Computed values

Crystal & Space group & System & experiment & Functional & Calculated E$_{gap}$ [eV] \\
\hline
β-Si$_3$N$_4$ & P6$_3$/m & - & Si3N4 (amorphous): band gap 5.0 eV (298 K) & PBE+D3 & 4.2 \\
orthorhombic RhCu & Pmma & -1.2% [010] uniaxial strain & - & DFT-PBEsol & 0.0 \\
VOBr & - & isolated sheet & - & DFT-PBE & 0.0 \\
monoclinic Si$_3$GeO$_8$ & C2/m & - & - & MS2 & 4.5 \\
hexagonal MgTe & P6$_3$/mmc & P = 2 GPa & MgTe (phase not stated) at ambient pressure: band gap 3.6 eV & GW (G0W0 from PBE) & 1.7 \\
trigonal Mo$_2$Se$_3$Te & P-3m1 & - & Mo2Se3Te (alloy, P63/mmc): optical gap 1.42 eV (1 layer, photoluminescence peak) & r²SCAN+rVV10 & 0.3 \\
tetragonal Cu$_2$GeSnO$_4$ & P4mm & in the unit cell of Cu$_2$CdSnO$_4$ & - & vdW-DF-C09 & 0.0 \\
monoclinic YGa$_2$AlN$_4$ & Pm & +0.8% (001) biaxial strain & - & HSE06@PBE & 2.5 \\
monoclinic CsLuC$_2$O$_6$ & C2/c & P = 10 GPa & - & DFT-PBEsol & 4.5 \\
Sc2GeSiO7 & Cm & - & - & DFT (LDA) & 4.2 \\
rhombohedral MoNbSi$_2$ & R-3m & - & - & DFT (r2SCAN) & 0.0 \\
zinc-blende ZnSe & F-43m & +1.2% uniaxial strain along [110] & unstrained ZnSe (F-43m): band gap 2.8 eV (bulk) & DFT-PBE & 1.1 \\
monoclinic InSbTe$_3$ & Cc & - & - & HSE06@PBE & 1.1 \\
SnGe3S4 & Pm & - & Ge0.75Sn0.25S (Pnma): band gap 1.4 eV (nanostructure, diffuse reflectance) & GW (G0W0 from PBE) & 1.3 \\
ZnTe & F-43m & - & band gap 2.3 eV (bulk) & GW (G0W0 from PBEsol) & 2.2 \\
InAl5Sb6 & C222 & +2.4% uniaxial strain along [100] & - & DFT-PBE & 1.0 \\